Computed values

## Sn2AuNi2 (P3m1, trigonal)
OFR2 results
atomic volume: 16.7 Å³/atom

## CdS (P4_2/mnm, tetragonal)
hybrid DFT (HSE06) results
atomic volume: 26.9 Å³/atom
observed: CdS (F-43m): volume 24.81 Å³/atom (diffraction)

## Co7Li4O16 (P2_1, monoclinic)
DFT (r2SCAN) results
atomic volume: 9.5 Å³/atom

## 15R-ZnS
DFT-PBEsol results
atomic volume: 19.2 Å³/atom
observed: volume 19.85 Å³/atom (15-layer polytype, diffraction)

## HgCdSe2 (P4/mmm, tetragonal), at 0.5 GPa
DFT-PBEsol results
atomic volume: 22.5 Å³/atom

## CuAgBiF8 (Cm)
DFT (r2SCAN) results
atomic volume: 14.6 Å³/atom

## Sn2Cd2Sb3P (C2, monoclinic)
DFT-PBEsol results
atomic volume: 31.7 Å³/atom

## PbH3BrClF (Pnma), at 1 GPa
r2SCAN+D3(BJ) results
atomic volume: 18.5 Å³/atom